Relaxed structures from a DFT study of interstitial C in PbS (Fm-3m)

They can include metastable forms and reference structures, such as a clean host or a free molecule. Learned potentials proposed many of the starting structures, and made any amorphous part.

A periodic cell (CPb64S64, charge +2), relaxed in r2SCAN+rVV10:
129
Lattice="-11.8838 0 11.8838 0 11.8838 11.8838 -11.8838 11.8838 0" pbc="T T T"
Pb -5.942 5.944 0.004
C -10.86 11.885 1.026
S -11.434 11.882 2.624
Pb -5.932 2.986 2.995
S -2.962 2.975 2.97
Pb -8.878 5.949 3.009
S -5.931 5.943 2.983
Pb -2.978 5.936 2.982
S -8.894 8.91 2.992
Pb -5.899 8.879 2.985
Pb -8.571 11.882 3.315
Pb -11.878 5.943 5.944
S -11.862 8.91 5.928
Pb -2.957 8.886 5.949
S -11.862 14.859 5.929
Pb -8.887 2.985 5.955
S -5.924 2.975 5.959
S -8.897 5.942 5.955
Pb -5.917 5.937 5.964
S -2.955 5.939 5.952
Pb -14.834 8.917 5.957
Pb -8.897 8.877 5.988
S -5.923 8.917 5.959
Pb -17.774 11.883 5.991
S -14.827 11.883 6.036
Pb -11.837 11.884 6.027
Pb -5.859 11.883 6.022
Pb -14.835 14.85 5.957
S -8.893 11.883 6.113
S -11.815 11.884 8.764
Pb -3.045 11.883 8.841
S -8.911 2.975 8.925
S -11.867 5.933 8.884
Pb -8.901 5.936 8.908
S -5.927 5.939 8.925
Pb -2.979 5.949 8.903
Pb -17.808 8.915 8.93
S -14.85 8.899 8.916
Pb -11.882 8.885 8.898
S -8.914 8.909 8.943
Pb -5.933 8.886 8.925
S -2.971 8.923 8.91
S -17.725 11.883 8.933
Pb -14.859 11.884 8.906
S -5.868 11.883 8.934
Pb -17.809 14.852 8.93
S -14.849 14.866 8.916
Pb -11.882 14.881 8.899
S -8.914 14.855 8.943
S -11.867 17.834 8.884
Pb -8.907 11.883 8.969
Pb -0.61 11.881 11.279
Pb -11.921 5.908 11.85
Pb -11.92 17.857 11.849
S -11.919 2.926 11.851
Pb -8.945 3.07 11.911
S -14.886 5.932 11.897
S -8.948 5.889 11.897
S -17.841 8.909 11.904
Pb -14.873 8.884 11.885
S -11.903 8.896 11.868
Pb -8.949 8.899 11.899
S -5.985 8.902 11.903
Pb -3.045 8.895 11.902
Pb -17.747 11.883 11.931
S -15.012 11.884 11.947
Pb -11.915 11.883 11.858
Pb -6.061 11.883 11.911
S -17.841 14.858 11.904
Pb -14.873 14.882 11.885
S -11.903 14.871 11.869
Pb -8.949 14.866 11.898
S -5.985 14.865 11.903
Pb -3.045 14.871 11.902
Pb -17.826 17.822 11.888
S -14.886 17.836 11.897
S -8.947 17.877 11.897
Pb -8.944 20.696 11.911
S -11.918 20.84 11.851
S -9.09 11.883 11.956
S -3.33 11.884 12.082
S -21.146 11.883 12.34
S -11.822 11.883 14.685
Pb -11.859 3.07 14.825
S -11.873 5.888 14.824
Pb -11.872 8.899 14.824
Pb -11.873 14.866 14.824
S -11.873 17.877 14.823
Pb -11.858 20.696 14.825
S -14.827 8.91 14.851
S -8.91 8.92 14.86
S -17.66 11.883 14.869
Pb -14.806 11.883 14.863
Pb -8.918 11.882 14.855
S -5.866 11.883 14.906
Pb -3.067 11.884 14.881
S -8.91 14.844 14.86
S -20.778 14.855 14.877
Pb -17.783 14.887 14.869
S -14.827 14.855 14.851
Pb -20.762 17.816 14.892
S -17.814 17.823 14.867
Pb -14.862 17.831 14.866
Pb -17.815 20.78 14.88
S -14.845 20.79 14.854
Pb -11.855 11.883 17.712
S -11.863 8.904 17.786
S -17.807 14.85 17.843
Pb -14.841 14.881 17.833
S -11.863 14.864 17.786
Pb -23.761 17.824 17.828
S -20.781 17.824 17.839
Pb -17.801 17.829 17.848
S -14.839 17.827 17.836
Pb -20.771 20.781 17.839
S -17.807 20.791 17.843
S -14.826 11.883 17.898
S -8.855 11.882 17.909
Pb -20.781 14.888 17.872
S -11.676 11.884 20.447
Pb -11.863 8.894 20.727
Pb -8.878 11.883 20.707
Pb -11.863 14.872 20.727
S -14.855 14.842 20.794
Pb -17.818 14.881 20.809
Pb -20.785 17.831 20.791
S -17.811 17.828 20.808
Pb -14.862 17.819 20.787
S -20.795 20.789 20.809

A periodic cell (CPb64S64, charge +4), relaxed in r2SCAN+rVV10:
129
Lattice="-11.8838 0 11.8838 0 11.8838 11.8838 -11.8838 11.8838 0" pbc="T T T"
Pb -5.95 5.97 0.099
Pb -8.898 8.919 0.1
S -5.957 5.966 2.873
S -8.903 8.918 2.877
Pb -2.963 0.026 2.975
S -2.979 2.989 2.965
Pb -2.959 5.933 2.971
Pb -5.925 8.95 3.048
S -11.887 11.897 2.963
S -5.959 2.893 5.949
Pb -2.961 2.99 5.914
S -8.934 5.938 5.921
Pb -0.02 5.919 5.898
Pb -5.952 5.957 5.942
S -3.028 5.963 5.941
S -11.979 8.917 5.944
Pb -8.912 8.926 5.941
S -8.909 11.841 5.944
Pb -11.887 11.914 5.911
S -11.9 14.861 5.931
Pb -5.959 0.116 5.953
Pb -14.755 8.92 5.953
S -14.85 11.906 5.952
S -5.992 8.883 6.069
Pb -8.899 0.117 8.895
S -8.904 2.893 8.894
Pb -5.924 3.061 8.929
Pb -14.755 5.97 8.902
S -11.981 5.966 8.894
Pb -8.911 5.957 8.902
Pb -2.972 5.96 8.911
S -6 6.077 8.855
S -14.632 8.936 8.913
S -8.786 8.883 8.863
Pb -5.952 8.921 8.902
S -2.793 8.931 8.912
Pb -0.071 8.942 8.919
Pb -11.807 8.95 8.927
S -11.853 11.909 8.902
Pb -8.909 11.902 8.906
Pb -14.714 12.037 8.891
S -17.818 12.115 8.918
S -5.938 12.079 8.915
Pb -11.914 14.841 8.91
S -8.915 14.807 8.899
Pb -5.931 14.803 8.922
S -14.845 14.899 8.905
Pb -9.152 17.611 8.941
S -11.959 17.839 8.9
Pb -17.269 9.476 9.469
S -8.911 5.963 11.827
S -8.919 17.841 11.848
Pb -11.875 0.025 11.887
Pb -14.845 2.998 11.89
S -11.886 2.989 11.871
Pb -8.937 2.99 11.891
Pb -11.881 5.933 11.892
S -14.852 5.975 11.885
Pb -5.94 5.96 11.882
S -11.855 8.928 11.89
Pb -8.905 8.932 11.881
S -20.782 11.906 11.887
S -14.86 11.896 11.874
Pb -11.88 11.925 11.899
S -8.903 11.893 11.869
Pb -5.925 11.943 11.926
S -2.962 11.912 11.888
Pb -8.917 14.846 11.907
S -17.829 14.9 11.891
Pb -14.832 14.875 11.903
S -11.886 14.872 11.873
S -5.946 14.871 11.892
Pb -11.911 17.839 11.908
S -14.867 17.853 11.869
Pb -14.81 20.831 11.925
S -11.885 20.812 11.89
Pb -14.711 8.915 12.024
Pb -17.843 12.037 12.022
S -17.82 8.937 12.106
S -5.939 8.931 12.061
Pb -11.9 2.975 14.835
Pb -8.955 5.92 14.834
S -11.896 5.956 14.839
Pb -11.915 8.934 14.821
S -8.913 8.924 14.782
Pb -5.933 8.942 14.784
Pb -20.823 11.913 14.85
S -11.888 11.898 14.846
Pb -8.918 11.931 14.818
Pb -17.825 14.842 14.823
S -20.802 14.862 14.837
S -14.861 14.873 14.848
Pb -11.897 14.861 14.839
S -8.917 14.865 14.839
Pb -5.938 14.853 14.833
S -17.834 17.838 14.779
Pb -14.827 17.84 14.824
S -11.894 17.841 14.841
Pb -8.946 17.813 14.842
S -14.842 20.813 14.847
Pb -11.905 20.819 14.83
S -14.844 8.929 14.879
S -17.832 11.909 14.884
Pb -14.835 11.926 14.855
S -5.948 11.91 14.853
Pb -9.153 8.969 17.584
Pb -17.796 17.612 17.586
Pb -14.856 8.932 17.831
S -11.957 8.924 17.819
Pb -17.831 11.903 17.828
S -14.867 11.894 17.832
Pb -11.919 11.931 17.816
S -8.919 11.869 17.817
S -17.838 14.807 17.821
Pb -14.829 14.846 17.817
Pb -20.838 14.86 17.783
S -11.898 14.865 17.818
Pb -8.946 14.868 17.791
S -20.843 17.798 17.78
S -14.89 17.841 17.818
Pb -11.896 17.812 17.79
S -18.135 20.519 18.372
C -18.851 19.806 19.773
S -18.14 18.399 20.484
S -20.253 20.518 20.488
Pb -14.81 11.943 20.81
S -11.884 11.91 20.786
S -14.843 14.87 20.789
Pb -11.904 14.852 20.796

A periodic cell (CPb64S64, atomic moments summing to 1.2 μB), relaxed in r2SCAN+rVV10:
129
Lattice="-11.8838 0 11.8838 0 11.8838 11.8838 -11.8838 11.8838 0" pbc="T T T"
Pb -0.005 0.001 0.007
Pb -2.979 2.978 0.007
Pb -8.909 8.908 0.261
Pb -2.979 0.002 2.979
S -2.976 2.972 2.976
Pb -0.007 2.977 2.981
Pb -8.916 5.928 2.989
S -5.939 5.937 2.967
Pb -11.913 8.918 2.997
Pb -5.93 8.914 2.987
S -11.896 11.895 2.992
Pb -8.921 11.91 2.999
S -8.923 8.92 3.106
Pb -8.917 2.986 5.932
S -5.941 2.964 5.941
Pb -11.873 5.941 5.942
S -8.905 5.929 5.931
Pb -5.941 5.938 5.942
S -2.966 5.937 5.939
Pb -14.837 8.913 5.947
S -5.932 8.902 5.932
Pb -2.985 8.914 5.931
Pb -5.943 11.871 5.944
Pb -14.85 14.848 5.946
Pb -8.917 14.831 5.947
S -11.876 8.916 5.977
Pb -8.921 8.92 6.004
S -14.859 11.881 5.954
Pb -11.894 11.891 5.961
S -8.919 11.873 5.981
S -11.884 14.858 5.957
Pb -8.911 0.261 8.911
Pb -11.915 2.998 8.921
Pb -5.931 2.987 8.917
S -8.924 3.106 8.925
Pb -14.835 5.947 8.916
S -5.93 5.93 8.905
S -11.873 5.975 8.918
Pb -8.92 6.002 8.923
S -14.807 8.905 8.908
Pb -11.899 8.936 8.938
S -8.941 8.938 8.941
Pb -6.003 8.919 8.923
S -3.102 8.921 8.923
Pb -0.257 8.909 8.913
S -17.893 11.855 8.911
Pb -14.879 11.877 8.918
S -11.93 11.928 8.935
Pb -8.938 11.894 8.939
S -5.98 11.874 8.919
Pb -2.999 11.911 8.921
S -8.909 14.799 8.91
Pb -5.946 14.831 8.917
S -14.862 14.858 8.916
Pb -11.882 14.876 8.92
Pb -14.87 17.812 8.918
S -11.854 17.888 8.909
S -11.897 2.99 11.897
Pb -8.92 2.998 11.916
Pb -17.828 5.948 11.881
Pb -5.942 5.941 11.874
S -14.858 5.953 11.883
Pb -11.894 5.959 11.895
S -8.918 5.976 11.873
S -17.892 8.908 11.855
Pb -14.878 8.916 11.879
S -11.93 8.934 11.93
Pb -8.936 8.936 11.899
S -5.977 8.916 11.877
S -20.821 11.937 11.937
Pb -17.861 11.868 11.87
S -14.876 11.89 11.89
Pb -11.901 11.9 11.902
S -8.935 11.929 11.93
Pb -5.961 11.891 11.895
S -2.992 11.896 11.896
S -17.836 14.854 11.882
Pb -14.861 14.862 11.884
S -11.891 14.875 11.891
Pb -8.919 14.874 11.883
S -5.956 14.858 11.884
S -14.857 17.833 11.88
Pb -11.87 17.861 11.87
S -8.908 17.889 11.854
Pb -14.878 20.801 11.914
S -11.937 20.82 11.937
Pb -14.849 5.946 14.847
Pb -8.914 5.947 14.836
S -8.908 8.905 14.807
Pb -5.947 8.913 14.838
Pb -17.823 14.844 14.847
S -17.819 17.817 14.841
Pb -14.844 17.822 14.844
S -11.883 5.952 14.859
S -14.86 8.913 14.861
Pb -11.878 8.917 14.879
S -17.834 11.878 14.858
Pb -14.861 11.882 14.862
S -11.89 11.889 14.877
Pb -8.918 11.877 14.88
S -5.954 11.881 14.859
Pb -5.946 14.848 14.85
S -20.8 14.856 14.861
S -14.856 14.853 14.857
Pb -11.884 14.861 14.862
S -8.916 14.858 14.862
S -11.879 17.832 14.857
S -14.859 20.796 14.86
S -14.857 11.878 17.834
S -17.822 14.84 17.823
Pb -14.846 14.843 17.824
S -11.881 14.855 17.836
Pb -23.762 17.83 17.832
S -20.778 17.769 17.774
Pb -17.792 17.795 17.793
S -14.841 17.817 17.82
S -17.772 20.776 17.773
Pb -17.834 23.758 17.834
S -11.856 8.907 17.891
Pb -11.87 11.869 17.861
S -8.911 11.853 17.895
Pb -20.712 20.712 17.855
C -20.257 20.245 20.255
Pb -20.714 17.852 20.715
Pb -17.854 20.712 20.713
S -11.937 11.936 20.822
S -14.86 14.857 20.8
S -17.773 17.769 20.779
S -21.213 21.221 21.217

A periodic cell (CPb64S64, charge -1, atomic moments summing to 0.6 μB), relaxed in r2SCAN+rVV10:
129
Lattice="-11.8838 0 11.8838 0 11.8838 11.8838 -11.8838 11.8838 0" pbc="T T T"
Pb -2.968 2.976 0.022
Pb -5.932 5.928 0.026
Pb -8.895 8.883 0.029
Pb -2.972 0.013 2.985
Pb -5.978 2.987 2.993
S -3.094 2.995 3.011
Pb -0.175 2.991 2.999
Pb -8.924 5.956 3.012
S -5.968 5.956 2.996
Pb -2.99 5.969 3
S -8.898 8.827 2.976
Pb -11.855 8.94 2.995
Pb -5.953 8.906 2.981
S -11.836 11.938 2.982
Pb -5.933 0.017 5.936
Pb -8.909 8.948 5.934
Pb -11.852 11.926 5.937
S -8.9 11.969 5.934
Pb -8.921 3 5.962
S -5.973 2.986 5.962
Pb -11.893 5.962 5.972
S -8.924 6.002 6.013
Pb -5.953 5.953 5.96
S -2.985 5.967 5.978
Pb -14.848 8.923 5.954
S -11.876 8.944 5.967
S -5.942 8.926 5.959
S -14.842 11.898 5.951
Pb -14.872 14.872 5.98
S -11.947 14.889 6.014
Pb -11.884 17.84 5.964
Pb -8.91 14.868 6.196
S -8.895 2.964 8.847
Pb -8.896 0.016 8.891
Pb -5.947 2.973 8.908
Pb -14.848 5.944 8.933
S -5.938 5.948 8.935
Pb -17.809 8.907 8.917
S -14.837 8.919 8.932
Pb -11.868 8.922 8.934
S -8.897 8.919 8.932
Pb -5.931 8.917 8.922
S -2.956 8.921 8.934
S -17.796 11.883 8.901
Pb -14.83 11.893 8.918
S -11.858 11.893 8.931
Pb -8.896 11.883 8.929
S -5.919 11.886 8.912
S -14.841 14.863 8.937
Pb -14.851 17.833 8.937
Pb -11.876 20.809 8.936
Pb -11.857 2.985 8.951
Pb -8.907 5.927 8.958
S -11.873 5.953 8.956
Pb -11.897 14.869 8.963
S -11.883 17.842 8.958
Pb -8.908 17.856 8.96
S -8.9 14.872 9.067
S -20.742 11.797 11.817
S -17.72 14.824 11.839
S -14.836 5.939 11.912
Pb -11.85 5.925 11.938
S -17.795 8.892 11.894
Pb -14.83 8.909 11.903
S -11.857 8.918 11.908
Pb -8.895 8.925 11.896
S -5.92 8.903 11.897
Pb -23.752 11.894 11.901
Pb -17.767 11.851 11.86
S -14.805 11.876 11.887
Pb -11.849 11.895 11.904
S -8.872 11.863 11.886
Pb -5.924 11.89 11.897
S -2.931 11.886 11.897
S -5.891 14.846 11.909
Pb -14.826 14.857 11.923
S -11.831 14.862 11.924
Pb -17.83 17.815 11.91
S -14.839 17.832 11.918
Pb -11.875 17.828 11.924
S -8.898 17.805 11.941
Pb -14.838 20.797 11.908
S -11.864 20.803 11.91
S -11.825 2.97 11.95
S -8.895 5.9 11.977
Pb -20.728 14.73 11.983
Pb -8.903 14.864 11.967
C -20.279 14.292 14.294
Pb -20.741 11.989 14.729
S -17.726 11.835 14.83
Pb -17.958 14.763 14.752
S -11.942 6.002 14.903
Pb -8.909 6.185 14.871
S -14.842 8.925 14.875
Pb -11.897 8.953 14.88
S -8.899 9.066 14.886
Pb -14.833 11.918 14.863
S -11.834 11.909 14.875
S -5.895 11.901 14.854
Pb -8.903 11.955 14.871
S -14.732 14.853 14.86
Pb -11.88 14.883 14.893
S -8.902 14.877 14.889
Pb -14.874 17.807 14.878
S -17.885 17.856 14.864
S -11.924 17.87 14.897
Pb -17.808 20.818 14.867
S -14.84 20.807 14.876
S -21.199 15.316 15.316
Pb -14.852 8.928 17.84
Pb -17.834 11.909 17.814
S -14.845 11.907 17.841
Pb -11.876 11.913 17.837
S -8.903 11.932 17.825
Pb -14.876 14.869 17.811
Pb -17.858 17.811 17.819
S -17.818 20.807 17.843
S -11.886 8.945 17.856
S -17.892 14.857 17.864
S -11.931 14.884 17.883
S -14.869 17.841 17.852
S -20.815 17.905 17.913
Pb -20.794 20.834 17.866
Pb -14.84 11.896 20.803
S -11.863 11.897 20.817
Pb -17.804 14.859 20.82
S -14.838 14.863 20.819
S -17.816 17.831 20.817
S -20.781 20.803 20.816

A periodic cell (CPb64S64, charge +1, atomic moments summing to 0.6 μB), relaxed in r2SCAN+rVV10:
129
Lattice="-11.8838 0 11.8838 0 11.8838 11.8838 -11.8838 11.8838 0" pbc="T T T"
S -3.078 2.98 2.981
Pb -0.254 2.965 2.963
S -5.975 5.946 2.982
Pb -8.925 5.962 2.988
Pb -11.886 8.921 2.973
S -8.9 8.918 2.958
Pb -5.923 8.89 2.968
S -11.801 11.937 2.961
S -5.972 2.977 5.947
Pb -14.848 8.914 5.944
S -11.873 8.93 5.941
Pb -8.91 8.93 5.946
S -5.941 8.916 5.939
Pb -2.965 8.915 5.947
Pb -17.812 11.884 5.936
S -14.842 11.891 5.931
Pb -11.864 11.91 5.926
S -8.896 11.961 5.875
Pb -8.923 2.989 5.962
Pb -11.898 5.959 5.958
S -8.918 5.981 5.987
Pb -5.941 5.95 5.954
S -2.976 5.953 5.955
Pb -14.868 14.863 5.974
S -11.917 14.871 5.978
Pb -8.887 14.846 6.238
Pb -11.885 2.977 8.92
S -8.903 2.961 8.915
Pb -5.927 2.968 8.895
Pb -14.852 5.944 8.913
S -11.876 5.945 8.93
Pb -8.914 5.946 8.929
S -5.944 5.939 8.921
Pb -2.969 5.947 8.916
Pb -17.805 8.902 8.901
S -14.845 8.912 8.91
Pb -11.887 8.913 8.91
S -8.904 8.917 8.912
Pb -5.925 8.909 8.909
S -2.962 8.913 8.912
Pb -0.005 8.913 8.911
S -17.809 11.879 8.904
Pb -14.837 11.876 8.901
S -11.862 11.89 8.909
Pb -8.904 11.857 8.925
S -5.931 11.881 8.909
S -14.847 14.854 8.919
Pb -11.914 14.861 8.933
S -11.882 17.832 8.93
S -8.902 14.861 9.026
S -20.78 11.835 11.839
Pb -20.745 14.758 11.84
S -11.813 2.962 11.937
Pb -17.815 5.937 11.883
S -14.849 5.932 11.893
Pb -11.869 5.93 11.907
S -17.812 8.902 11.879
Pb -14.84 8.903 11.873
S -11.866 8.912 11.886
Pb -8.907 8.929 11.853
S -5.934 8.909 11.882
Pb -17.784 11.852 11.851
S -14.835 11.875 11.874
Pb -11.876 11.882 11.875
S -8.898 11.868 11.864
Pb -5.925 11.875 11.874
S -2.959 11.882 11.882
Pb 0 11.877 11.875
S -17.766 14.841 11.854
S -5.91 14.849 11.891
Pb -14.834 14.851 11.884
S -11.85 14.855 11.911
Pb -8.919 14.864 11.941
Pb -2.99 14.854 11.868
Pb -17.823 17.818 11.888
S -14.849 17.822 11.899
Pb -11.891 17.829 11.89
S -8.909 17.812 11.928
Pb -14.849 20.791 11.876
S -11.872 20.793 11.888
Pb -8.908 20.765 11.865
S -8.902 5.883 11.97
C -20.318 14.272 14.297
Pb -8.892 6.241 14.843
Pb -20.739 11.835 14.761
S -17.763 11.848 14.844
Pb -14.831 11.882 14.849
Pb -17.817 14.761 14.774
Pb -14.869 5.972 14.862
S -11.917 5.977 14.871
S -14.846 8.917 14.853
Pb -11.917 8.935 14.857
S -8.901 9.021 14.856
S -11.845 11.909 14.852
Pb -8.918 11.944 14.862
S -5.903 11.889 14.851
Pb -2.988 11.867 14.852
S -14.831 14.847 14.851
Pb -11.907 14.871 14.869
S -8.936 14.89 14.893
Pb -5.977 14.866 14.869
S -17.891 17.815 14.854
Pb -14.869 17.821 14.86
S -11.917 17.856 14.871
Pb -17.789 20.813 14.852
S -14.845 20.802 14.853
S -21.161 15.274 15.269
Pb -11.883 5.943 17.825
S -11.88 8.931 17.829
Pb -17.818 11.884 17.819
S -14.843 11.896 17.822
Pb -11.887 11.892 17.828
S -8.902 11.919 17.809
S -17.885 14.85 17.818
Pb -14.863 14.861 17.821
Pb -17.845 17.813 17.812
S -14.862 17.83 17.83
S -17.82 20.8 17.82
S -11.915 14.871 17.857
S -20.802 17.863 17.869
Pb -20.794 20.818 17.861
Pb -14.846 11.879 20.79
S -11.869 11.891 20.792
Pb -8.905 11.869 20.766
Pb -17.789 14.852 20.817
S -14.848 14.854 20.804
S -17.823 17.82 20.804
Pb -20.797 17.86 20.815
S -20.787 20.798 20.794

A periodic cell (CPb64S64, charge +3, atomic moments summing to 0.6 μB), relaxed in r2SCAN+rVV10:
129
Lattice="-11.8838 0 11.8838 0 11.8838 11.8838 -11.8838 11.8838 0" pbc="T T T"
Pb -2.959 2.969 0.009
Pb -11.873 11.882 0.008
Pb -5.95 5.957 0.087
Pb -8.882 8.893 0.086
S -5.948 5.944 2.905
S -8.903 8.901 2.908
S -2.968 2.961 2.969
Pb -0.009 2.953 2.96
Pb -2.955 5.912 2.978
Pb -14.845 11.881 2.981
S -11.887 11.875 2.966
Pb -8.932 11.887 2.974
Pb -5.927 8.921 3.063
Pb -2.958 2.968 5.922
S -8.911 5.939 5.942
Pb -0.016 5.907 5.914
S -8.905 11.843 5.948
Pb -11.878 11.887 5.922
S -11.889 14.843 5.946
Pb -8.938 14.835 5.914
Pb -5.956 0.079 5.971
S -5.947 2.902 5.958
Pb -5.937 5.944 5.955
S -3.003 5.942 5.95
Pb -14.763 8.892 5.972
S -11.943 8.9 5.954
Pb -8.899 8.912 5.953
Pb -2.949 8.91 5.96
S -14.846 11.884 5.965
Pb -5.934 11.893 5.96
S -5.955 8.886 6.091
Pb -8.883 0.08 8.898
S -8.896 2.901 8.906
Pb -5.926 3.058 8.926
S -11.949 5.944 8.905
Pb -8.898 5.944 8.912
Pb -14.764 5.957 8.903
S -5.971 6.077 8.878
S -14.589 8.851 8.858
Pb -11.787 8.92 8.925
S -8.764 8.886 8.891
Pb -5.932 8.914 8.92
S -2.768 8.893 8.901
Pb -0.033 8.911 8.918
S -11.874 11.899 8.909
Pb -8.892 11.894 8.918
Pb -14.707 12.013 8.902
S -17.879 12.132 8.86
S -5.954 12.07 8.899
Pb -11.887 14.841 8.923
S -8.889 14.814 8.908
Pb -5.935 14.81 8.918
S -14.826 14.851 8.912
Pb -9.066 17.666 8.92
Pb -14.832 17.831 8.919
S -11.928 17.835 8.908
Pb -17.215 9.509 9.52
S -8.905 5.941 11.847
S -11.885 2.959 11.886
Pb -8.932 2.968 11.894
Pb -11.876 5.91 11.897
S -14.844 5.956 11.893
S -11.879 8.902 11.912
Pb -8.892 8.912 11.901
S -20.773 11.884 11.89
S -14.851 11.877 11.887
Pb -11.873 11.905 11.915
S -8.902 11.875 11.879
Pb -5.921 11.914 11.931
S -2.954 11.892 11.9
S -11.88 14.848 11.888
Pb -8.904 14.835 11.911
S -5.941 14.819 11.906
S -17.827 14.851 11.911
Pb -14.82 14.852 11.916
Pb -17.817 17.832 11.902
S -14.855 17.827 11.88
Pb -11.893 17.822 11.915
S -8.91 17.82 11.874
Pb -14.809 20.807 11.929
S -11.913 20.786 11.908
Pb -14.71 8.892 12.027
Pb -17.836 12.011 12.027
S -17.882 8.853 12.142
S -5.954 8.892 12.079
S -11.889 5.933 14.849
Pb -8.94 5.904 14.836
Pb -11.888 8.912 14.85
S -8.892 8.903 14.815
Pb -5.934 8.911 14.818
Pb -8.904 11.904 14.839
S -5.945 11.891 14.829
S -20.794 14.842 14.847
S -8.909 14.846 14.849
Pb -5.93 14.833 14.842
S -17.828 17.833 14.808
Pb -14.822 17.823 14.843
S -14.832 20.787 14.828
Pb -11.897 20.796 14.841
S -14.828 8.903 14.859
S -17.829 11.897 14.862
Pb -14.822 11.903 14.865
S -11.883 11.876 14.856
Pb -17.815 14.841 14.85
S -14.852 14.848 14.858
Pb -11.884 14.846 14.853
S -11.886 17.817 14.851
Pb -8.928 17.802 14.854
Pb -9.067 8.918 17.67
Pb -17.814 17.664 17.67
S -11.92 8.903 17.848
S -14.857 11.873 17.836
Pb -11.896 11.903 17.835
S -8.913 11.872 17.825
S -17.827 14.813 17.847
Pb -14.825 14.835 17.834
S -11.886 14.845 17.831
Pb -8.926 14.851 17.809
S -20.822 17.797 17.798
S -14.861 17.82 17.829
Pb -11.881 17.802 17.81
S -18.04 20.574 18.406
C -18.649 19.97 19.967
S -18.05 18.401 20.566
S -20.21 20.574 20.575
Pb -14.803 11.917 20.818
S -11.908 11.894 20.793
S -14.831 14.821 20.797
Pb -11.895 14.834 20.807

A periodic cell (CPb64S64, charge +2), relaxed in r2SCAN+rVV10:
129
Lattice="-11.8838 0 11.8838 0 11.8838 11.8838 -11.8838 11.8838 0" pbc="T T T"
Pb -2.96 2.978 0.018
Pb -5.917 5.926 0.01
Pb -5.951 3.036 2.99
S -2.948 3.053 2.974
S -5.985 5.785 2.963
Pb -8.902 5.971 2.981
Pb -11.764 8.921 2.974
Pb -5.886 8.885 2.998
S -8.733 8.959 2.974
Pb -14.758 11.895 2.974
S -11.957 11.924 2.986
Pb -8.89 11.871 2.979
S -8.886 5.97 5.94
S -8.889 11.883 5.938
Pb -8.897 3.009 5.991
S -5.946 3.002 5.969
Pb -11.864 5.937 5.987
Pb -5.918 5.936 5.997
S -2.95 5.942 5.966
Pb -14.707 8.926 6.035
S -11.869 8.93 5.959
Pb -8.839 8.917 5.954
S -5.952 8.933 5.951
Pb -2.939 8.908 5.983
Pb -5.923 11.843 5.965
S -14.839 11.872 5.957
Pb -11.861 11.905 5.966
Pb -14.843 14.865 5.955
S -11.884 14.867 5.95
Pb -8.915 14.854 5.971
Pb -17.833 11.875 6.069
Pb -8.921 0.029 8.932
Pb -11.876 2.984 8.939
S -8.898 2.974 8.922
Pb -14.814 5.921 8.93
S -11.871 5.95 8.927
Pb -8.893 5.928 8.926
S -5.93 5.927 8.898
S -14.809 8.919 8.887
Pb -11.844 8.912 8.941
S -2.931 8.917 8.879
S -17.814 11.873 8.878
Pb -14.824 11.901 8.925
S -11.875 11.891 8.925
Pb -8.923 11.912 8.922
Pb -5.917 14.841 8.949
Pb -17.801 14.869 8.94
S -14.84 14.861 8.912
Pb -11.879 14.869 8.925
S -8.899 14.858 8.924
Pb -14.826 17.818 8.928
S -11.876 17.834 8.918
Pb -8.908 17.814 8.926
Pb -11.874 20.795 8.935
Pb -17.773 8.886 8.99
S -8.873 8.917 8.974
Pb -5.882 8.878 8.981
S -5.935 11.864 8.965
Pb -8.838 8.919 11.787
Pb -5.931 11.833 11.787
S -11.87 2.976 11.896
Pb -8.904 2.972 11.879
S -14.852 5.952 11.895
Pb -11.872 5.95 11.907
S -8.908 5.951 11.88
Pb -20.753 8.915 11.893
S -17.78 8.891 11.938
Pb -14.808 8.908 11.884
S -11.834 8.926 11.895
S -5.872 8.873 11.895
Pb -23.753 11.893 11.885
S -20.782 11.884 11.899
Pb -17.811 11.865 11.902
S -14.866 11.887 11.895
Pb -11.894 11.895 11.862
S -8.916 11.896 11.887
S -2.966 11.897 11.878
S -17.816 14.801 11.89
S -5.931 14.827 11.899
Pb -14.846 14.86 11.868
S -11.871 14.863 11.896
Pb -8.902 14.88 11.863
Pb -17.817 17.803 11.892
S -14.848 17.831 11.914
Pb -11.869 17.837 11.875
S -8.903 17.847 11.888
Pb -14.803 20.806 11.877
S -11.807 20.804 11.888
S -14.509 20.984 14.739
S -14.644 8.963 14.826
S -8.426 9.282 14.843
C -6.83 9.853 14.823
S -6.298 11.467 14.839
S -18 17.511 14.773
Pb -11.901 3.006 14.866
Pb -14.818 5.923 14.868
S -11.965 5.956 14.865
Pb -11.92 8.933 14.866
S -17.873 11.736 14.864
Pb -14.869 11.891 14.864
S -12.009 11.891 14.864
Pb -9.186 12.16 14.872
Pb -17.822 14.753 14.859
S -20.811 14.917 14.865
S -14.833 14.906 14.859
Pb -11.92 14.911 14.864
S -8.896 14.968 14.864
Pb -20.796 17.728 14.861
Pb -14.751 17.728 14.861
S -11.939 17.84 14.863
Pb -17.126 20.135 15.364
S -11.908 8.932 17.84
S -14.865 11.873 17.83
S -8.921 11.911 17.839
S -11.88 14.867 17.833
Pb -23.756 17.835 17.838
S -20.763 17.831 17.834
S -14.823 17.813 17.849
Pb -11.905 11.893 17.874
S -17.832 14.849 17.852
Pb -14.83 14.853 17.872
Pb -17.818 17.701 17.922
Pb -20.763 20.824 17.949
S -17.874 20.848 17.987
Pb -14.82 11.888 20.808
S -11.873 11.892 20.807
S -14.839 14.855 20.806
S -17.817 17.804 20.783
S -20.761 20.8 20.756
